{"compound": "RuZrP", "space_group": "Pnma", "method": "r2SCAN meta-GGA", "magnetization M [μ_B/atom]": 0.00}
{"compound": "PdSiBr7", "space_group": "P-1", "method": "r2SCAN+rVV10", "remark": "the magnetic order is undecided", "site magnetic moment (max.) [μB]": 0.48, "magnetization [T]": 0.04, "energy of the lowest non-ferromagnetic order relative to the ferromagnetic state [meV per magnetic atom]": -0.1}
{"compound": "TaNbO4Cl2", "space_group": "P21/m", "method": "r2SCAN+rVV10", "mass per unit volume [g/cm³]": 5.38, "energy relative to competing phases [meV per atom]": 20, "E_coh [eV per atom]": 6.24}
{"compound": "CsSrAs", "space_group": "P4/nmm", "method": "r2SCAN meta-GGA", "computed band gap [eV]": 1.46}
{"compound": "Ga2NiFeZr2", "space_group": "Pmn21", "method": "DFT (PBE)", "compression modulus [GPa]": 139}
{"compound": "In7Ni14Co", "space_group": "C2/m", "method": "r2SCAN meta-GGA", "cell volume per atom [Å^3/atom]": 14.3}
{"compound": "Mn2S3O12", "space_group": "R3", "method": "r2SCAN+rVV10", "magnetization M [μ_B/atom]": 0.12}
{"compound": "U3Si2", "space_group": "Pbam", "method": "DFT (PBE)", "site magnetic moment (max.) [μB]": 0.51, "magnetization [T]": 0.22, "magnitude of the spin polarisation P at the Fermi energy [%]": 0.0, "energy of the lowest non-ferromagnetic order relative to the ferromagnetic state [meV per magnetic atom]": 101}
{"compound": "TiSi2O6", "space_group": "I4/mmm", "method": "r2SCAN meta-GGA", "computed minimum vertical gap between the valence and conduction bands [eV]": 4.65}
{"compound": "CrV4C4", "space_group": "I4/m", "method": "r2SCAN meta-GGA", "site magnetic moment (max.) [μB]": 2.26, "magnetization [T]": 0.00, "magnitude of the spin polarisation P at the Fermi energy [%]": 0.0, "energy of the lowest non-ferromagnetic order relative to the ferromagnetic state [meV per magnetic atom]": -81}
{"compound": "K3NaS2", "space_group": "P-4m2", "method": "r2SCAN meta-GGA", "heat of formation [eV per atom]": -1.23}
{"compound": "Cr4Mn2Te7Se", "space_group": "R3m", "method": "r2SCAN meta-GGA", "magnetization M [μ_B/atom]": 1.57}
{"compound": "CeOF2", "space_group": "P212121", "method": "r2SCAN meta-GGA", "mass per unit volume [g/cm³]": 6.36, "energy relative to competing phases [meV per atom]": 17, "E_coh [eV per atom]": 6.02}
{"compound": "LaPbSbO6", "space_group": "P6322", "method": "r2SCAN meta-GGA", "mass per unit volume [g/cm³]": 6.94, "energy relative to competing phases [meV per atom]": 14, "E_coh [eV per atom]": 4.95}
{"compound": "ZrTi2N4", "space_group": "Pnma", "method": "r2SCAN meta-GGA", "magnetization M [μ_B/atom]": 0.00}
{"compound": "LiCaFeF6", "space_group": "P-31c", "method": "r2SCAN+U", "mass per unit volume [g/cm³]": 3.24, "energy relative to competing phases [meV per atom]": -10}
{"compound": "FeRbO2", "space_group": "Ima2", "method": "r2SCAN+U", "cell volume per atom [Å^3/atom]": 17.1, "lab value": "FeRbO2 (Pbca): volume = 16.86 Å³/atom (298 K, diffraction)"}
{"compound": "CsBiSe2O8", "space_group": "P-3", "method": "r2SCAN meta-GGA", "heat of formation [eV per atom]": -1.11}
{"compound": "TlCuO3", "space_group": "R3c", "method": "r2SCAN meta-GGA", "heat of formation [eV per atom]": -0.65}
{"compound": "TaTl3S4", "space_group": "P-43m", "method": "HSEsol", "computed minimum vertical gap between the valence and conduction bands [eV]": 4.13, "mass per unit volume [g/cm³]": 3.50, "energy relative to competing phases [meV per atom]": 67, "lab value": "TaTl3S4 (I-43m): band gap = 2.6 eV"}
{"compound": "Mn3B10", "space_group": "C2/m", "method": "r2SCAN meta-GGA", "cell volume per atom [Å^3/atom]": 7.3}
{"compound": "RbClO4Ne", "space_group": "Cmcm", "method": "r2SCAN meta-GGA", "optical dielectric constant calculated with r2SCAN": 1.93}
{"compound": "FeTa2", "space_group": "I4/mcm", "system": "non-spin-polarized", "method": "r2SCAN meta-GGA", "cell volume per atom [Å^3/atom]": 15.5}
{"compound": "Au2RbPS4", "space_group": "I222", "method": "r2SCAN meta-GGA", "heat of formation [eV per atom]": -0.54}
{"compound": "Mn2BaO3", "space_group": "Immm", "method": "a test of r2SCAN+U's magnetic order (no splitting calculated)", "HSE06 mean altermagnetic band splitting [eV]": 0.000}
{"compound": "α-MnNaO2", "space_group": "C2/m", "method": "PBE0", "magnetization M [μ_B/atom]": 0.00}
{"compound": "Ga2SrSe4", "space_group": "Ama2", "method": "r2SCAN+D3", "magnetization M [μ_B/atom]": 0.00}
{"compound": "Ca2SrH4Te", "space_group": "P4/mmm", "system": "gap: HSE06, wavelength: 589, thickness: 500", "method": "r2SCAN with independent particles and HSE06's gap", "high-frequency dielectric constant ε∞ in the independent-particle approximation": 4.89}
{"compound": "Cr2FeSe4", "space_group": "Fd-3m", "method": "r2SCAN meta-GGA", "magnetization M [μ_B/atom]": 0.29}
{"compound": "HgAgNa4F8", "space_group": "Cmmm", "method": "r2SCAN meta-GGA", "mass per unit volume [g/cm³]": 4.61, "energy relative to competing phases [meV per atom]": 64, "E_coh [eV per atom]": 3.31}
{"compound": "Li2NiMnO4", "space_group": "Imma", "method": "r2SCAN meta-GGA", "cell volume per atom [Å^3/atom]": 8.5}
{"compound": "HgCsAs", "space_group": "P4/nmm", "method": "r2SCAN+rVV10", "mass per unit volume [g/cm³]": 7.17, "E_coh [eV per atom]": 1.90, "DOS at the Fermi level [per eV per atom]": 0.169}